Calculated properties

Tl2Cd2(SO4)3 in P213 / RPBE / average volume per atom: 16.7 Å3/atom; vs measured: volume = 14.89 Å³/atom (295 K, diffraction)
CrSi in P213, cubic / HSE06+D3 / average volume per atom: 12.0 Å3/atom; vs measured: volume = 12.33 Å³/atom (diffraction)
Na2B8O13 in P21/c / vdW-DF3-opt2 / heat of formation: -2.53 eV atom⁻¹; vs measured: formation enthalpy = -1413.2 kcal/mol (298 K)
alpha-CsCl in Pm-3m, cubic / DFT-PBEsol / average volume per atom: 33.7 Å3/atom; vs measured: volume = 34.84 Å³/atom (diffraction)